AlW3O8 (P-1) by r2SCAN+U → mean atomic volume 10.7 Å³/atom
TiVCo (Amm2) by r2SCAN → ρλ along the worst axis 33.4 ×10⁻¹⁶ Ω m²
AgIn$_3$Bi$_2$ (Cmcm) by r2SCAN+rVV10 → N(E$_F$) with SOC 0.38 per eV per atom
NbMnPd$_2$ (P4/mmm) by r2SCAN → shortest Nb–Mn distance 2.77 Å, closest Pd–Pd contact distance 2.77 Å
Ba$_2$GaAl$_4$Si$_3$ (P$\bar{4}$m2) by r2SCAN → rigidity modulus 34.9 GPa, Young's modulus 87.7 GPa, transverse contraction ratio 0.26, volumetric mass density 4.02 g/cm³, bulk modulus 60.3 GPa, universal anisotropy index (5G_V/G$_R$ + K$_V$/K$_R$ − 6) 0.76
Cu$_2$ZnSI$_2$ (Cmc2$_1$) by r2SCAN+rVV10 → energy above the ground-state hull 45 meV atom⁻¹, E$_{coh}$ per atom 3.06 eV/atom, volumetric mass density 5.48 g/cm³, E$_{form}$ (SOC) -0.398 eV/atom
K$_2$CaZn$_2$Se$_4$ (C2/m) by r2SCAN+rVV10 shifted to the HSE06 gap → principal index of refraction at λ = 589 nm with vibration direction 3° from c 2.29, refractive index at 589 nm for light polarized along b 2.33, refractive index at 589 nm nearly normal to the bc plane 2.34
Ag2ZnP2O7 (P42/mnm) by r2SCAN → in-plane (ab) electron effective mass 0.47 m_0, electron effective mass along [001] 0.44 m_0
CoRuRh$_6$ (P4/mmm) by r2SCAN → intraband plasma frequency 5.32 eV, Fermi-surface rms average of v$_F$ 3.97 ×10⁵ m/s, product of electrical resistivity ρ and carrier mean free path λ 7.52 ×10⁻¹⁶ Ω m², ω$_p$,min 5.26 eV, largest intraband plasma frequency 5.35 eV, ρ$_{0λ}$ along the best axis 7.44 ×10⁻¹⁶ Ω m²
NH$_4$OCN (P4/nmm) by r2SCAN+rVV10 → volumetric mass density 1.45 g/cm³; vs measured: density 1.342 g/cm³ (tetragonal)
Ba$_2$ZrSeS$_3$ (Immm) by r2SCAN+rVV10 → electron effective mass along a 0.17 m_0, m$_e$* along b 0.19 m_0
C2H6Br2S (P21/c) by r2SCAN+rVV10 → occupation n_2p per C atom 3.4, occupation n_1s per H atom 0.6, centroid of the occupied H 1s PDOS (E$_{VBM}$ = 0) -5.16 eV, occupation n_3p per S atom 3.7, occupation n_4p per Br atom 5.3, centroid of the occupied Br 4p PDOS (E$_{VBM}$ = 0) -1.29 eV
Mn$_2$Te$_2$Se (R$\bar{3}$m) by r2SCAN+rVV10 → bulk modulus B 35 GPa
vacancy-ordered double perovskite Cs2SnBr6 (Fm-3m) by r2SCAN+rVV10 → rigidity modulus 8.5 GPa, Young's modulus 21.5 GPa, transverse contraction ratio 0.26, volumetric mass density 4.58 g/cm³, bulk modulus 15.2 GPa, universal anisotropy index (5G_V/G$_R$ + K$_V$/K$_R$ − 6) 0.65; vs measured: bulk modulus 11 GPa (powder, synchrotron X-ray diffraction to 20 GPa)
Zr$_4$FeRh (I422) by r2SCAN → 450 nm reflectance 53 %, 550 nm reflectance 58 %, 633 nm reflectance 61 %, 650 nm reflectance 62 %
Y$_2$Ag$_6$Al (P$\bar{3}$m1) by r2SCAN → width of the hyperbolic region 0.00 eV, ⟨ε$_2$^inter⟩ (800–2500 nm) 54
CaIn$_2$P$_2$ (P6$_3$/mmc) by r2SCAN shifted to the HSE06 gap → refractive index n (λ → ∞) 3.17, high-frequency dielectric constant ε$_∞$ 10.0, refractive index at 589 nm 3.70, zero-frequency electronic birefringence Δn(0) 0.184, birefringence at 589 nm 0.318, optical absorption edge at 1 μm⁻¹ (direct transitions only) 1.50 eV
CoRhIr$_2$ (I$\bar{4}$m2) by r2SCAN → absolute value of the spin moment μ$_S$ at the Co site (SOC included) 2.03 μB
Cs4H2S (I-42d) by r2SCAN+rVV10 → effective mass of holes in the a–b plane 3.7 m_0, m*$_h$,∥c 1.7 m_0
aluminum monosulfide (C2/m) by r2SCAN+rVV10 → energy above the ground-state hull 81 meV atom⁻¹, E$_{coh}$ per atom 4.38 eV/atom, volumetric mass density 2.23 g/cm³
Cs$_2$CdSn (Cmcm) by r2SCAN → theoretical E$_g$ 0.46 eV
NbFeCoIn (F$\bar{4}$3m) by r2SCAN → Nb 4d contribution to N(E$_F$) in states per eV per Nb atom 0.38, Fe 3d contribution to N(E$_F$) in states per eV per Fe atom 0.50, Co 3d contribution to N(E$_F$) in states per eV per Co atom 0.51, In 5s contribution to N(E$_F$) in states per eV per In atom 0.010, In 5p contribution to N(E$_F$) in states per eV per In atom 0.15
Cu$_2$Cr$_3$NbS$_8$ (C2) by r2SCAN → volumetric mass density 4.27 g/cm³
Sc2MgAg2 (P4/mbm) by r2SCAN → unscreened Drude plasma frequency ħω_p 3.81 eV, lowest bare plasma energy over all polarisations 3.29 eV, lowest-energy plasmon 11.27 eV, −Re(ε)/Im(ε) at a wavelength of 633 nm 0.49, opaque-surface solar absorptance α$_{sol}$ 37 %, luminous transmittance of a 10 nm thick film 33 %